First-principles data

GGA-PBEsol run on SrFe2P2 (space group I4/mmm) finished: cell parameter a = 3.777 Å, c-axis length = 11.05 Å, density = 5.501 g/cm³, avg. NN distance r_NN = 2.370 Å, separation of the closest pair of atoms = 2.173 Å [observed: a = 3.825, c = 11.612 Å (crystal structure determination)]
GGA-PBEsol run on monoclinic Gd2O3 (space group C2/m), Ba substituting for Gd (site 2 of 3), 1 in 12 finished: cell parameter a = 14.06 Å, b-axis length = 3.590 Å, c-axis length = 8.830 Å, mean distance between the dopant and its 7 nearest neighbours = 2.618 Å, relative change in volume per atom = 3.077 %
r²SCAN run on tetragonal germanium (space group P43212), substitutional Ag (site 1 of 2), 1 in every 48 substituted finished: cell parameter a = 5.969 Å, c-axis length = 7.103 Å, mean distance between the dopant and its 4 nearest neighbours = 2.561 Å, relative change in volume per atom = 0.518 %
r²SCAN run on orthorhombic Ta2TiZrSi8 (space group Amm2) finished: cell parameter a = 7.193 Å, b-axis length = 3.580 Å, c-axis length = 14.11 Å
r²SCAN run on triclinic Zn2Au10Sr (space group P-1) finished: cell parameter a = 5.502 Å, b-axis length = 6.942 Å, c-axis length = 7.432 Å
r²SCAN run on tetragonal InLaMg2Si (space group I4mm), Zn replacing Mg, 1 in every 10 substituted finished: cell parameter a = 4.445 Å, c-axis length = 11.93 Å, mean distance between the dopant and its 8 nearest neighbours = 2.925 Å, relative change in volume per atom = -1.357 %
GGA-PBEsol run on Eu2CoS2Te2O14 (space group P-1), Cl substituting for O (site 7 of 7), 1 in 28 finished: cell parameter a = 5.370 Å, b-axis length = 7.944 Å, c-axis length = 8.349 Å, mean distance between the dopant and the closest atom = 2.069 Å, relative change in volume per atom = 6.436 %
r²SCAN run on rhombohedral Ni2PtSi3 (space group R3m), Sn replacing Si (site 1 of 3), 1 in every 12 substituted finished: cell parameter a = 3.727 Å, c-axis length = 20.86 Å, mean distance between the dopant and its 10 nearest neighbours = 2.735 Å, relative change in volume per atom = 2.737 %
r²SCAN run on tetragonal ZnCs3H5 (space group I4/mcm), Ga replacing Zn, 1 in every 4 substituted finished: cell parameter a = 8.275 Å, c-axis length = 12.33 Å, mean distance between the dopant and its 4 nearest neighbours = 1.601 Å, relative change in volume per atom = 1.634 %
r²SCAN+D3(BJ) run on trigonal TiHfTe4 (space group P-3m1) finished: cell parameter a = 3.876 Å, c-axis length = 26.40 Å
r²SCAN run on tetragonal Al2Mg6Sr (space group P4/mmm), Y replacing Sr, 1 in every 4 substituted finished: cell parameter a = 4.553 Å, c-axis length = 10.37 Å, mean distance between the dopant and its 16 nearest neighbours = 3.568 Å, relative change in volume per atom = -1.921 %
r²SCAN run on MoPd12Sn3 (space group P4/mmm), Sb substituting for Sn (site 1 of 2), 1 in 6 finished: cell parameter a = 3.977 Å, c-axis length = 15.96 Å, mean distance between the dopant and its 12 nearest neighbours = 2.829 Å, relative change in volume per atom = 0.179 %
r²SCAN run on orthorhombic Ir5Ru (space group Cmmm) finished: cell parameter a = 3.832 Å, b-axis length = 11.50 Å, c-axis length = 3.833 Å, density = 20.88 g/cm³, avg. NN distance r_NN = 2.696 Å, separation of the closest pair of atoms = 2.691 Å
GGA-PBEsol run on Co5NiB2 (space group Pmn21), P substituting for B (site 2 of 2), 1 in 8 finished: cell parameter a = 6.544 Å, b-axis length = 5.202 Å, c-axis length = 4.339 Å, mean distance between the dopant and its 8 nearest neighbours = 2.180 Å, relative change in volume per atom = 2.196 %
r²SCAN run on orthorhombic Zn4AuPtLa2 (space group Amm2), Co replacing Pt, 1 in every 4 substituted finished: cell parameter a = 7.137 Å, b-axis length = 4.482 Å, c-axis length = 10.03 Å, mean distance between the dopant and its 9 nearest neighbours = 2.719 Å, relative change in volume per atom = -0.526 %
r²SCAN+D3(BJ) run on trigonal PtHf2S5Se (space group P3m1), As replacing Se, 1 in every 4 substituted finished: cell parameter a = 3.604 Å, c-axis length = 16.92 Å, mean distance between the dopant and its 3 nearest neighbours = 2.677 Å, relative change in volume per atom = -1.204 %
r²SCAN run on tetragonal Sn3In5Au4 (space group I-42m), Hg replacing In (site 3 of 3), 20% Hg doping (remark: doubtful: the k-mesh, or the interpolation on it, may be too coarse) finished: cell parameter a = 6.629 Å, c-axis length = 13.20 Å, relative change in volume per atom = -0.354 %
r²SCAN run on rocksalt indium(II) telluride, I replacing Te, 1 in every 16 substituted finished: cell parameter a = 6.266 Å, mean distance between the dopant and its 6 nearest neighbours = 3.252 Å, relative change in volume per atom = 1.695 %
r²SCAN run on tetragonal BiTi2Zr2Sb (space group I4mm) finished: cell parameter a = 4.014 Å, c-axis length = 15.79 Å, density = 7.948 g/cm³, avg. NN distance r_NN = 2.886 Å, separation of the closest pair of atoms = 2.838 Å
r²SCAN run on monoclinic Al2ScYN4 (space group P2/m) finished: cell parameter a = 5.352 Å, b-axis length = 3.123 Å, c-axis length = 5.410 Å
r²SCAN run on γ-cupric molybdate (space group P-1), Li replacing Cu (site 1 of 3), 1 in every 6 substituted finished: cell parameter a = 6.267 Å, b-axis length = 8.018 Å, c-axis length = 9.715 Å, mean distance between the dopant and its 4 nearest neighbours = 2.033 Å, relative change in volume per atom = -0.004 %
r²SCAN run on Hf6Sb2As (space group P-62m) finished: cell parameter a = 7.513 Å, c-axis length = 3.839 Å, density = 12.29 g/cm³, avg. NN distance r_NN = 2.810 Å, separation of the closest pair of atoms = 2.669 Å
r²SCAN run on tetragonal Au3Pt (space group P4/mmm) finished: cell parameter a = 2.896 Å, c-axis length = 8.084 Å, density = 19.25 g/cm³, avg. NN distance r_NN = 2.855 Å, separation of the closest pair of atoms = 2.841 Å
r²SCAN run on tetragonal SnZn2SiN4 (space group I-4), Fe replacing Sn, 1 in every 5 substituted finished: cell parameter a = 4.556 Å, c-axis length = 8.920 Å, mean distance between the dopant and its 4 nearest neighbours = 1.922 Å, relative change in volume per atom = -1.578 %